We ran PBEsol on wurtzite InAs (No. 186) and found that its elastic constant C44 is 20.97 GPa, its Poisson's ratio (Hill average) is 0.301, its longitudinal speed of sound in a polycrystal is 4.002 km/s, its transverse speed of sound in a polycrystal is 2.135 km/s and its elastic Debye temperature is 233.2 K. In the lab, InAs (F-43m) shows a Poisson's ratio of 0.3, a longitudinal speed of sound of 4.2 km/s, a transverse speed of sound of 2.35 km/s and a Debye temperature of 249 K (bulk value).
When a (100) film of LaIrAl3 (about 9 Å thick, with Ge for the outermost Al) is calculated with rMS-RPBEl, the work function is 3.8 eV.
We ran r2SCAN on Cd5HgTe6 (No. 5) and found that its volume is 35 Å³/atom.
When ScBiO3(100) (No. 14) (d_slab = 13.0 Å) is calculated with SevenNet-0 (machine-learned potential), the surface energy is 0.3 J/m2.
We ran PBEsol on Zr4NbC2N3 (No. 160) and found that its density of states within about 0.4 eV of the Fermi level is 0.275 states/eV per atom.
When Nb2MoGa2 (No. 127) is calculated with HSE12, the density of states within about 0.4 eV of the Fermi level is 0.281 states/eV per atom.
We ran PBEsol on the Ti_{Ga}[0] defect in Ti3Ga (No. 223) (32-atom supercell, Ti-rich conditions) and found that its formation energy is 0.4 eV.
We ran SevenNet-l3i5+D3(BJ) (machine-learned potential) on Ba2Sr4TiO8 (I4/mmm) and found that its bulk modulus is 86 GPa.
We ran HSE06 on TaV2C2 (No. 166) and found that its density of states within about 0.4 eV of the Fermi level is 0.387 states/eV per atom.
We ran HSE03 on TiS3 (No. 11) and found that its calculated widest gap near the Fermi level is 0.881 eV and its calculated gap between filled and empty levels is 0.881 eV. Experiment gives it a band gap of 0.9 eV (77 K, photocurrent spectroscopy).
When the Ni_{Cr}[0] defect in CrNi9Cu2 (No. 123) (48-atom supercell, elemental reference states) is calculated with r2SCAN, the formation energy is 0.1 eV.
When Mo substituting for Cr in CrPd3Au2 (C2/m) (1 in 6) is calculated with PBEsol (remark: not the ground state; doubtful), the substitution energy is -0.1 eV.
When K3ZnH5 (No. 140) is calculated with WC (remark: doubtful: it includes the strain energy of another functional's geometry), the formation energy is -0.2 eV/atom.
We ran r2SCAN+rVV10 on the Te_{S} defect (site 5 of 8) in HgZn3S4 (No. 6) (1 in every 16 substituted) and found that its calculated widest gap near the Fermi level is 1.126 eV and its calculated gap between filled and empty levels is 1.126 eV.
When the (100) surface of Ta4FeCo (I422) (6.0 Å film) is calculated with HSE06, the calculated band gap is 0.0 eV.
When a neutral O vacancy (6-fold site) in Mg6AlO8 (Fm-3m) (60-atom cell, from the pure elements) is calculated with MACE-MPA-0 (machine-learned potential), the formation energy is 1.4 eV.